Calculated properties

L12 Ni3Fe by PBE => V/N 11.2 A^3/atom [experiment: volume 11.14 Å³/atom (diffraction)]
ZnSiN2 (R3m), (0001) biaxial strain, ε = +2.4% by GW (G0W0 from PBE) => calculated electronic band gap 1.66 eV
Al2InScN4 (P4/mmm) by PET-OMat-S+D3(BJ) (machine-learned potential) (remark: without LO-TO splitting) => ω_max(Γ) 751 cm-1
TiSnPb2O6 (Amm2), (001) biaxial strain, ε = +1% by r2SCANh => calculated direct gap E_g,dir 3.350 eV
LuLiH2F2 (R3m) by PW91 => calculated direct gap E_g,dir 4.053 eV
NbTaLi2O6 (R-3), (0001) biaxial strain, ε = +1.6% by PBEsol => length of lattice vector a 5.249 angstrom, cell length c 13.57 angstrom, crystallographic density D_x 5.904 g/cc, nearest-neighbor distance averaged over all atoms 1.996 angstrom, shortest Li nearest-neighbour distance 2.038 angstrom, maximum distance from Li to its first-shell neighbors 2.038 angstrom
zinc-blende Sn0.5Si0.5 by PBEsol (remark: without LO-TO splitting) => ω_max(Γ) 344 cm-1
YBa2Cu3O7 (Pmmm), +1% biaxial strain in the (001) plane by r2SCAN+D3(BJ) => electronic density of states near the Fermi level (within about 0.4 eV) 0.264 states/eV per atom
Ga2InYO6 (P-3m1) by PBE => calculated direct gap E_g,dir 2.001 eV
ordered MoS0.25Se1.75 (P3m1), biaxially strained by +1% in the (0001) plane, cell otherwise fixed by HSE06@PBE => calculated direct gap E_g,dir 1.489 eV
PbLi3 (Fm-3m) by r2SCAN (remark: without LO-TO splitting) => ω_max(Γ) 339 cm-1
NaSbS2 (R-3m) by PBE (remark: doubtful) => directionally averaged hole effective mass (harmonic mean) 0.765 m₀
B1 KF, uniaxially strained by +0.5% along [111] by CHGNet 0.3.0 (machine-learned potential) => V/N 20.5 A^3/atom [experiment: unstrained KF (Fm-3m): volume 19.11 Å³/atom (diffraction)]
ordered ZnSe0.25Te0.75 (P-4m2) by PBEsol => V/N 26.5 A^3/atom
LiHS (Pmc21), uniaxially strained by -2% along [010] by PBEsol => length of lattice vector a 6.156 angstrom, b-axis lattice constant 3.786 angstrom, cell length c 7.716 angstrom, crystallographic density D_x 1.478 g/cc, nearest-neighbor distance averaged over all atoms 1.721 angstrom, shortest H nearest-neighbour distance 1.359 angstrom [experiment: LiHS (Pmc21): a = 6.149, b = 3.938, c = 7.834 Å (diffraction, on the paper's own axes); unstrained LiHS (P42/mmc): density 1.38 g/cm³]
Cr2OSBr2 (Pmm2) by rev-vdW-DF2 => largest atomic spin magnetic moment 2.960 μB